Calculated properties

RPBE predicts that rutile MgF2 (P42/mnm) has a formation energy of -3.41 eV atom⁻¹. Experimentally, MgF2 (P42/mnm) has a formation enthalpy of -1124.2 kJ/mol (298 K).
vdW-DF-cx gives Hg3AsS4Cl (P63mc) an average volume per atom of 23.8 A^3/atom.
SCAN gives K2AgIn3Se6 (C2/c) a calculated direct gap Eg^dir of 1.49 eV.
revPBE+D3 predicts that chalcopyrite AgAlS2 (I-42d) has an average volume per atom of 20.5 A^3/atom. As measured, it has a volume of 20.80 Å³/atom (diffraction).
r²SCAN+D4 gives Cr2AlC MAX phase an average volume per atom of 11.2 A^3/atom.
PBE0 gives Zn2PN3 (Cmc21) (on the r2SCAN structure) a calculated Eg of 4.90 eV. Experiment gives it a band gap of 4.2 eV (powder, N K-edge X-ray emission and absorption spectroscopy).
B3LYP gives K3Cu3Th2S7 (Cmcm) a length of lattice vector a of 4.144 Å, a b-axis length of 14.544 Å and a c-axis lattice parameter of 25.152 Å.
optB86b-vdW predicts that NbSe3 (P21/m) has a length of lattice vector a of 10.071 Å, a b-axis length of 3.483 Å, a c-axis lattice parameter of 15.577 Å and a lattice angle β of 108.19 deg.
AM05 gives AgPd(IO3)3 (P-1) (remark: it relaxed far from the starting structure) an average volume per atom of 16.6 A^3/atom. Experimentally, it has a volume of 15.61 Å³/atom (173 K, diffraction).
OFR2 gives spinel CuV2S4 (remark: in its own antiferromagnetic order) a magnetization M of 0.00 μ_B/atom.
revTPSS predicts that Mn5Si3-type Zr5Si3 (P63/mcm) has a formation energy of -0.93 eV atom⁻¹. As measured, it has a formation enthalpy of -146.7 kcal/mol, or -0.7952 eV/atom (298 K).
HSE06 gives B4C (Cm) (remark: in the model cell's axes, which needn't be the real crystal's) a second-order elastic constant C11 of 529 GPa, a second-order elastic constant C12 of 103 GPa, a second-order elastic constant C13 of 95.4 GPa, a second-order elastic constant C33 of 587 GPa, a second-order elastic constant C44 of 217 GPa and a second-order elastic constant C66 of 201 GPa.
rVV10 predicts that 211 MAX phase Nb2AlC has a formation energy of -0.48 eV atom⁻¹.
revTPSS predicts that inyoite (CaB3O3(OH)5·4H2O) has an orientation-averaged shear modulus G of 15.6 GPa, a polycrystalline Young's modulus E of 38.5 GPa, a Poisson's ratio (polycrystalline average) of 0.234, a second-order elastic constant C11 of 55.2 GPa, a second-order elastic constant C12 of 12.6 GPa and a second-order elastic constant C13 of 14.0 GPa.
B3LYP gives tetragonal Na3PS4 a calculated direct gap Eg^dir of 3.80 eV. Experiment gives it a band gap of 4.05 eV (powder, UV-vis diffuse reflectance).
r²SCAN+D4 gives Ni2VGa (Fm-3m) a magnetization M of 0.00 μ_B/atom.